[MACE-MPA-0 (machine-learned potential)] rhombohedral scandium aluminum oxide (ScAl3O6) [#146]: V/N = 9.4 A^3/atom
[HSE06@PBE] cubic BaZrO3 [Pm-3m], at 6 GPa: theoretical lowest direct band-gap energy E_dir = 5.309 eV; vs expt.: BaZrO3 (cubic perovskite, Pm-3m) at ambient pressure: smallest direct gap = 4.89 eV (UV-visible transmittance)
[revPBE] cubic ordered Hf0.5Ti0.5 [#221] (remark: doubtful: it includes the strain energy of another functional's geometry): total energy with respect to the C2 structure = 123.8 meV atom⁻¹
[SevenNet-l3i5 (machine-learned potential)] monoclinic ordered Sn0.5Ge1.5SiN4 [#6], +1.2% biaxial strain parallel to (001): V/N = 12.8 A^3/atom
[PBEsol] orthorhombic ordered Ta0.25Nb0.75P [#25], -1.2% biaxial strain parallel to (010) (remark: doubtful: the k-mesh, or the interpolation on it, may be too coarse): DOS within ~0.2 eV of EF = 0.115 states/eV per atom
[PET-OMat-S (machine-learned potential)] trigonal Pb3MgSe2Te2 [#156]: V/N = 39.7 A^3/atom
[GFN1-xTB (tight binding)] beta-tin, +3% biaxial strain parallel to (001): V/N = 23.5 A^3/atom; vs expt.: unstrained Sn (I41/amd): volume = 27.05 Å³/atom (diffraction)
[HSE06] trigonal hafnium zirconium chromium nitride (HfZrCrN3) [#156], ε_[1-100] = +1.5%, uniaxial: largest on-site spin moment = 2.463 μB
[MACE-MPA-0 (machine-learned potential)] YFe2B2 [I4/mmm], -4.5% biaxial strain in the (100) plane: E_strained − E_unstrained = 48.16 meV atom⁻¹, mean in-plane normal stress in the tension-positive convention = -13.30 GPa
[PBEsol] monoclinic GeSn2N4 [#11], at p = 5 GPa: V/N = 14.6 A^3/atom
[PET-OMAD-S (machine-learned potential)] PbZnTe2 [R-3m] (remark: without LO-TO splitting): highest-frequency Γ mode without LO–TO splitting = 120 1/cm
[PET-OMat-S (machine-learned potential)] tetragonal ruthenium cobalt iridium silicide (RuCoIrSi6) [#107]: formation enthalpy = -0.40 eV atom⁻¹
[PBEsol] monoclinic Ti2NiS2Se2 [#8], ε_[100] = -3%, uniaxial: DOS within ~0.2 eV of EF = 0.382 states/eV per atom, E_strained − E_unstrained = 6.761 meV atom⁻¹, σ_uniaxial (tensile > 0) = -4.343 GPa
[MACE-MPA-0 (machine-learned potential)] trigonal tantalum vanadium nitride (TaVN2) [#164]: V/N = 10.0 A^3/atom
[PBE] orthorhombic BVSe4 [#65], at p = 15 GPa: DOS within ~0.2 eV of EF = 0.466 states/eV per atom, spin polarization near EF = 32.11 %, largest on-site spin moment = 0.384 μB
[r2SCAN] monoclinic aluminum telluride (Al6Te7) [#11] (remark: doubtful: it includes the strain energy of another functional's geometry): formation enthalpy = -0.31 eV atom⁻¹
[PBEsol] chalcopyrite magnesium silicon arsenide [#122]: C33 = 68.01 GPa, C44 = 40.95 GPa, VRH Poisson's ratio = 0.311, longitudinal wave speed cL in a polycrystal = 5.239 km s⁻¹, shear sound speed (polycrystalline) = 2.742 km s⁻¹, Debye temperature from elastic constants = 319.4 K
[PBE+U] monoclinic rubidium potassium nickel oxide (Rb2KNiO3) [#14]: formation enthalpy = -1.33 eV atom⁻¹
[LDA] Mo6SbS8 [R-3], +4.5% biaxial strain in the (0001) plane: DOS within ~0.4 eV of EF = 0.501 states/eV per atom, E_strained − E_unstrained = 31.45 meV atom⁻¹, mean in-plane normal stress in the tension-positive convention = 5.729 GPa
[PBE] cubic ordered K0.5Li0.5Ti2O4 [#216]: a-axis lattice constant = 8.780 angstrom, mass per unit volume = 3.587 g/cm³, nearest-neighbor distance averaged over all atoms = 2.050 angstrom
[PET-MAD-S 1.6 (machine-learned potential)] GeSi3 [R3m], +4.5% biaxial strain in the (0001) plane (remark: without LO-TO splitting): highest-frequency Γ mode without LO–TO splitting = 477 1/cm; vs expt.: Si0.75Ge0.25 (diamond-type random alloy, Fd-3m): highest zone-centre phonon = 502 cm⁻¹ (film, 300 K, Raman scattering)
[MACE-MPA-0 (machine-learned potential)] PbCdSn2S4 [C2/m], -2.25% biaxial strain in the (100) plane, other dimensions held: E_strained − E_unstrained = 6.109 meV atom⁻¹, mean in-plane normal stress in the tension-positive convention = -1.665 GPa
[rSCAN] zinc-blende GaAs [F-43m]: V/N = 22.7 A^3/atom; vs expt.: volume = 22.59 Å³/atom (diffraction)
[HSEsol] NaBiS2 [R-3m], +2.25% biaxial strain in the (0001) plane: theoretical bandgap energy = 1.86 eV; vs expt.: NaBiS2 (alloy, Fm-3m): band gap = 1.4 eV (nanostructure, optical absorption)
[PBEsol] rhombohedral bismuth ruthenium titanium oxide (Bi2RuTiO6) [#148] (remark: doubtful: the gap is so narrow that the bands may be inverted): electron effective mass = 0.26 m_e
[PBEsol] orthorhombic sodium niobate (NaNbO3) [#38]: lowest zone-center optical phonon frequency (negative if imaginary) = 54.48 1/cm, mean high-frequency relative permittivity = 5.350
[PBE] monoclinic ruthenium nickel germanide (RuNiGe2) [#4]: a-axis lattice constant = 4.755 angstrom, length of lattice vector b = 4.831 angstrom, c = 4.811 angstrom, mass per unit volume = 9.168 g/cm³, nearest-neighbor distance averaged over all atoms = 2.445 angstrom, lattice parameter β (conventional cell) = 90.14 deg
[LDA] cubic molybdenum phosphide (MoP) [#225] (remark: doubtful: it includes the strain energy of another functional's geometry): energy per atom referenced to the WC-type structure = 699.9 meV atom⁻¹
[PBEsol] orthorhombic ordered Sn0.5Si0.5O2 [#65], (001) in-plane biaxial strain of -3%, no out-of-plane cell relaxation: static dielectric constant ε0 = 11.9
[GFN1-xTB (tight binding)] RuCoNi2Si8 [Cmmm], +0.75% biaxial strain in the (001) plane: E_strained − E_unstrained = 0.666 meV atom⁻¹, mean in-plane normal stress in the tension-positive convention = 0.915 GPa
[LDA] cubic cobalt (Co) [#225]: DOS within ~0.2 eV of EF = 1.176 states/eV per atom, Fermi velocity averaged over the Fermi surface = 3.650 10⁵ m/s, spin polarization near EF = -71.83 %, largest on-site spin moment = 1.638 μB; vs expt.: Co (cubic close-packed (fcc), nanocrystalline, Fm-3m): ordered moment = 1.8 μB (film, 21.6 nm, for Co, 300 K, SQUID magnetometry)
[MACE-MPA-0 (machine-learned potential)] tetragonal Sc2PCl3 [#123], constrained to the Sc2PBr3 lattice: K0 = 40 GPa